Computed values

Q: What does GFN1-xTB (tight binding) give for the titanium molybdenum sulfide TiMoS<sub>4</sub> (P-6m2, no. 187) (remark: doubtful: it relaxed to a cell whose proportions differ from the given one's by over 8%; without LO-TO splitting)?
A: The highest zone-center phonon is 396 cm⁻¹.

Q: What does PBE+U give for delafossite ScCuO<sub>2</sub> (R-3m, no. 166) (+0.75% shear deformation between [11-20] and [1-100]) (remark: doubtful)?
A: The electron effective mass is 0.67 electron masses.

Q: What does MACE-MPA-0+D3(BJ) (machine-learned potential) give for ordered HfS<sub>0.5</sub>Se<sub>1.5</sub> (P3m1, no. 156)?
A: The bulk modulus is 34 GPa.

Q: What does Tersoff (force field) give for ordered Si<sub>0.5</sub>Ge<sub>0.5</sub> (Pmma, no. 51) (-1% equibiaxial strain in (001))?
A: The volume is 21.0 Å³ per atom.

Q: What does HSE06 hybrid DFT give for Mg<sub>4</sub>GeBr<sub>4</sub> (P-43m, no. 215)?
A: The theoretical smallest direct gap is 1.349 eV.

Task: estimate the GFN1-xTB (tight binding) result for Si<sub>7</sub>C<sub>3</sub> (R3m, no. 160) (remark: doubtful: it relaxed to a cell whose proportions differ from the given one's by over 8%; without LO-TO splitting).
Answer: highest zone-center phonon 696 cm⁻¹

Task: estimate the DFT (PBEsol) result for the magnesium lanthanum zirconium oxide MgLa<sub>2</sub>ZrO<sub>6</sub> (P2<sub>1</sub>/c, no. 14).
Answer: shortest distance from Zr to its first shell of neighbours 2.080 Å and longest distance from Zr to its first shell of neighbours 2.095 Å

Q: What does DFT (PBEsol) give for RbOH (rubidium hydroxide) (P2<sub>1</sub>/m, no. 11) (+0.75% equibiaxial strain in (010))?
A: The lattice constant a is 4.181 Å, the lattice constant b is 4.100 Å, the lattice constant c is 6.004 Å, the density is 3.416 g/cm³ and the mean distance to the nearest neighbour is 1.573 Å.
In the lab, unstrained RbOH (P21/m) shows a density of 3.2 g/cm³ (298 K).

Task: estimate the GFN1-xTB (tight binding) result for InGa2Al3P6 (Cm) (+0.8% uniaxial strain along [001]).
Answer: energy relative to the unstrained cell 0.293 meV/atom and uniaxial stress, positive in tension 0.531 GPa

Task: estimate the PBE0 result for ordered CdS<sub>0.5</sub>Se<sub>0.5</sub> (Pmn2<sub>1</sub>, no. 31) (+1.2% shear deformation between [100] and [010]).
Answer: theoretical band gap 2.42 eV

Task: estimate the r2SCAN meta-GGA result for a 2D sheet of molybdenum tin sulfide MoSnS<sub>4</sub> (using the ZrSnS<sub>4</sub> cell parameters) (remark: doubtful).
Answer: density of states within about 0.2 eV of the Fermi level 0.369 states/eV per atom

Task: estimate the DFT (PBE) result for tetragonal lead titanium oxide (under 8 GPa) (remark: doubtful).
Answer: static dielectric constant 240.5
Experimentally, PbTiO3 (perovskite, P4mm) at ambient pressure has a static permittivity of 190 (practical ceramic, possibly modified).

Task: estimate the DFT (PBEsol) result for InGa5N6 (P3m1) (+1.5% biaxial strain in the (0001) plane).
Answer: hole mass (harmonic mean over directions) 0.518 m_e, energy relative to the unstrained cell 6.053 meV/atom and mean in-plane stress, positive in tension 5.356 GPa

Q: What does SevenNet-0 (machine-learned potential) give for ordered Ga<sub>0.8</sub>Al<sub>0.2</sub>As (Imm2, no. 44)?
A: The volume is 23.7 Å³ per atom.

Task: estimate the rev-vdW-DF2 result for 1T-platinum(IV) selenide (P-3m1, no. 164) (-4.5% equibiaxial strain in (0001)) (remark: doubtful: it relaxed to a cell whose proportions differ from the given one's by over 8%).
Answer: volume 21.5 Å³ per atom
Measurements on unstrained PtSe2 (P-3m1) find a volume of 20.18 Å³/atom (diffraction).

Task: estimate the PET-OMat-S+D3(BJ) (machine-learned potential) result for WMoS3Se (P3m1) (-4.5% uniaxial strain along [0001]).
Answer: energy relative to the unstrained cell 8.156 meV/atom and uniaxial stress, positive in tension -3.553 GPa